DFT results

crystal	space group	method	volume [Å³/atom]	expt.
FeCr(PO4)2	#11	r2SCAN+U	11.1	-
CaGaO(BO3)	#37	DFT (r2SCAN)	13.4	volume = 13.38 Å³/atom (diffraction)
tantalum telluride TaTe5	#63	vdW-DF-cx	29.8	-
Rh4GeAs3	Pm	DFT (r2SCAN)	15.4	-
As2SO6	#18	r2SCAN+D4	14.1	volume = 14.12 Å³/atom (diffraction)
GaAsF6	R-3	r2SCAN+rVV10	13.3	-
Nb5Si3B	#193	DFT (r2SCAN)	14.8	-
InO(OH)	Pmn21	HSE06+D3	9.8	volume = 9.80 Å³/atom (diffraction)
SiSe2	#164	HSE06+D3	20.1	SiSe2 (Ibam): volume = 28.28 Å³/atom (diffraction)
sudburyite (PdSb)	#194	DFT (r2SCAN)	20.6	volume = 20.10 Å³/atom (diffraction)
TiTaC2	R-3m	DFT (r2SCAN)	10.7	-
Sr2ZnTeO6	R-3	r2SCAN+U	12.6	-